Simulation summary

PBE+D3(BJ) run on InBP2 (P3m1) finished: mean atomic volume = 15.8 Å³/atom
PBE+rVV10L run on cubic WO3, +1.6% biaxial strain in the (110) plane finished: mean atomic volume = 14.3 Å³/atom; vs measured: unstrained WO3 (P21/c): volume = 13.22 Å³/atom (diffraction)
r²SCAN run on zinc-blende ZnS (F-43m) finished: mean atomic volume = 19.5 Å³/atom; vs measured: volume = 19.78 Å³/atom (diffraction)
PBE run on monoclinic NbTa3N4O4 (Cm), -3% biaxial strain in the (100) plane finished: mean atomic volume = 13.4 Å³/atom
rev-vdW-DF2 run on orthorhombic GeSn2ZnO4 (Imm2), at 3 GPa finished: mean atomic volume = 15.3 Å³/atom
MACE-MPA-0 (machine-learned potential) run on tetragonal Al2CoRu (P4/mmm), P4/mmm order with 67% unlike pairs finished: mean atomic volume = 12.7 Å³/atom
PBEsol run on monoclinic SiC (C2/m) finished: mean atomic volume = 10.8 Å³/atom; vs measured: SiC (R3m): volume = 10.35 Å³/atom (diffraction)
LDA run on rhombohedral Li2I3 (R-3c), at 8 GPa finished: mean atomic volume = 22.3 Å³/atom
PBE run on honeycomb IrNa2O3, +0.75% uniaxial strain along [100] finished: mean atomic volume = 11.8 Å³/atom
PET-OMat-S (machine-learned potential) run on monoclinic Bi3AsSe2S (Cm), at 8 GPa finished: mean atomic volume = 23.5 Å³/atom
MACE-MPA-0+D3(BJ) (machine-learned potential) run on monoclinic PtSnS2Se2 (Pm), +1.2% uniaxial strain along [010] finished: mean atomic volume = 21.8 Å³/atom
LDA run on trigonal ZnPbSSe (P3m1) finished: mean atomic volume = 27.2 Å³/atom
r²SCAN run on orthorhombic ZnAgPt2 (Pmmm), +2% biaxial strain in the (100) plane finished: mean atomic volume = 15.6 Å³/atom
PET-OMAD-S+D3(BJ) (machine-learned potential) run on rhombohedral InScN2 (R-3m), +0.5% biaxial strain in the (0001) plane finished: mean atomic volume = 11.6 Å³/atom
PBE+D3(BJ) run on orthorhombic Al2InBN4 (Amm2) finished: mean atomic volume = 14.2 Å³/atom
PBE run on Hf3VCN3 (I4mm) (remark: doubtful) finished: mean atomic volume = 11.4 Å³/atom
SevenNet-0 (machine-learned potential) run on monoclinic SnSi3C2Ge2 (Pm), -0.8% biaxial strain in the (010) plane finished: mean atomic volume = 16.4 Å³/atom
PBEsol run on monoclinic MgGePb2N4 (C2) finished: mean atomic volume = 15.2 Å³/atom
r²SCAN run on cubic Zn3Sb2 (Pn-3m), at 3 GPa finished: mean atomic volume = 23.6 Å³/atom
PBEsol run on A15 IrMo3, -1.5% biaxial strain in the (110) plane finished: mean atomic volume = 14.9 Å³/atom
PBEsol run on α-quartz-type AlPO4, -1.5% uniaxial strain along [11-20] finished: mean atomic volume = 13.1 Å³/atom; vs measured: unstrained AlPO4 (P3221): volume = 12.88 Å³/atom (298 K, diffraction)
PBE run on orthorhombic ZrSi4C4Sn (Imm2) finished: mean atomic volume = 13.3 Å³/atom
LDA run on rhombohedral Co4Mn3 (R-3m), -3% biaxial strain in the (0001) plane finished: mean atomic volume = 9.3 Å³/atom
PBE run on orthorhombic TaBiSr2O6 (Pmm2) finished: mean atomic volume = 17.5 Å³/atom
PBEsol run on hexagonal Cu5Cd (P6/mmm) finished: mean atomic volume = 13.6 Å³/atom
PBE run on SrPd2As2 (I4/mmm) finished: mean atomic volume = 20.4 Å³/atom
PBE run on monoclinic NbTaSe3 (P21/m), +3% uniaxial strain along [010] finished: mean atomic volume = 20.8 Å³/atom
LDA run on orthorhombic Al4PtCo2Ru (Cmmm) finished: mean atomic volume = 12.2 Å³/atom
EAM (force field) run on orthorhombic Cu2PtCo (Cmmm) finished: mean atomic volume = 11.9 Å³/atom
SevenNet-l3i5 (machine-learned potential) run on monoclinic MnCuO2 (C2/m), +1.5% uniaxial strain along [010] finished: mean atomic volume = 12.2 Å³/atom; vs measured: unstrained MnCuO2 (C2/m): volume = 11.38 Å³/atom (diffraction)
PBE+D3(BJ) run on trigonal Ga3InS4 (P3m1) finished: mean atomic volume = 22.6 Å³/atom
PBE run on C49-TiSi2, -2% uniaxial strain along [010] finished: mean atomic volume = 14.1 Å³/atom; vs measured: unstrained TiSi2 (Fddd): volume = 14.14 Å³/atom (diffraction)